DFT results

1. NbN (P63/mmc), on the lattice of MoN: PBE density of states within about 0.2 eV of the Fermi energy 0.285 states/eV per atom, Fermi-surface average of vF 4.651 10⁵ m/s
2. HgMgSeTe (#25): r²SCAN (remark: without LO-TO splitting) highest-frequency Γ mode without LO–TO splitting 272 cm^-1
3. ZnCaNI (#160): SevenNet-0 (machine-learned potential) elastic stiffness constant C11 91.61 GPa, elastic stiffness constant C12 63.36 GPa, elastic stiffness constant C13 0.47 GPa, elastic stiffness constant C33 -14.39 GPa, elastic stiffness constant C44 -4.38 GPa
4. Nb2Zr3O10 (#12): PBEsol distance from oxygen to the closest atom in its first coordination shell 2.121 Å, longest O bond length in the first coordination shell 2.543 Å
5. hcp zirconium, biaxially strained by -3% in the (10-10) plane: PET-OMat-S (machine-learned potential) elastic strain energy 17.10 meV/atom, direction-averaged in-plane stress σip (positive for tension) -4.033 GPa
6. SiO2 (P6222), -1% biaxial strain in the (0001) plane: PBEsol CBM effective mass 0.52 mₑ; vs measured: SiO2 (amorphous): electron mass 0.5 m_e (film, tunnelling effective mass, thermally grown thin oxide, Fowler-Nordheim tunnelling)
7. CoPtSrAs2 (#14): PBE highest spin moment of any atom 0.020 μB
8. AgLiCO3 (#1), P1 configuration, 67% heteroatomic pairs: PBEsol ΔEf -1.34 eV per atom
9. ordered Cd0.5Zn0.5Se (#156), +1% (0001) biaxial strain, out-of-plane dimension fixed: Stillinger-Weber (force field) lowest zone-centre optic mode frequency (negative when imaginary) 73.20 cm^-1
10. ZnPb6Se7 (#166), uniaxial strain ε = +2.4% along [0001]: PBEsol average transverse strain -0.893 %
11. GeSi2O6 (C222), -1.6% biaxial strain in the (010) plane: PBEsol longest Si bond length in the first coordination shell 1.627 Å, strain perpendicular to the (010) plane 2.007 %
12. Ruddlesden-Popper barium orthostannate (#139), biaxially strained by +3% in the (001) plane: PBEsol atomic volume 17.1 Å3/atom; vs measured: unstrained Ba2SnO4 (I4/mmm): volume 16.17 Å³/atom (diffraction)
13. Mn3NiLi2O8 (#166), biaxially strained by +0.5% in the (0001) plane: LDA+U (remark: not the ground state) highest spin moment of any atom 3.089 μB; vs measured: unstrained LiNi0.5Mn1.5O4 (cation-ordered cubic spinel, P4332): ordered moment 2.8 μB (for Mn, 5 K, neutron powder diffraction)
14. PbLi3 (#225): PBE+D3 K0 28 GPa
15. Ga7P3Sb4 (#160): PW91 (remark: doubtful: it includes the strain energy of another functional's geometry) ΔEf -0.20 eV per atom
16. Ni2Mo2W (#12), uniaxial strain ε = -1% along [100]: PBE longest Mo bond length in the first coordination shell 3.078 Å, average transverse strain 0.305 %
17. CuAu-ordered GaAlAs2 (P-4m2), -1% biaxial strain in the (001) plane: PBE strain perpendicular to the (001) plane 0.895 %
18. NiPtCoFe (#47): PBEsol atomic volume 11.9 Å3/atom
19. Co2IrNb (#123): MACE-MPA-0 (machine-learned potential) Hill-averaged shear modulus GH 125.6 GPa, E_Hill 327.8 GPa, elastic stiffness constant C11 434.7 GPa, elastic stiffness constant C12 225.8 GPa, elastic stiffness constant C13 217.0 GPa, elastic stiffness constant C33 347.9 GPa
20. GaInO3 (#194): r²SCAN calculated VBM–CBM gap 2.22 eV; vs measured: GaInO3 (β-Ga2O3 type, C2/m): band gap 3.3 eV (approximate)
21. Zn4NiMn3 (#65): WC magnetic moment 1.14 μB/atom
22. double perovskite CaBa2TeO6: PET-OMat-S (machine-learned potential) Hill-averaged shear modulus GH 62.80 GPa, E_Hill 156.8 GPa, elastic stiffness constant C11 198.2 GPa, elastic stiffness constant C12 56.57 GPa, elastic stiffness constant C44 57.95 GPa, Poisson's ratio from the Hill-averaged bulk and shear moduli 0.248
23. NiPtSi2 (#31): PBE longest Pt bond length in the first coordination shell 2.837 Å
24. Pb3Zr2SnO9 (Cm): PBEsol (remark: doubtful) hole eff. mass (directional harmonic avg.) 0.959 mₑ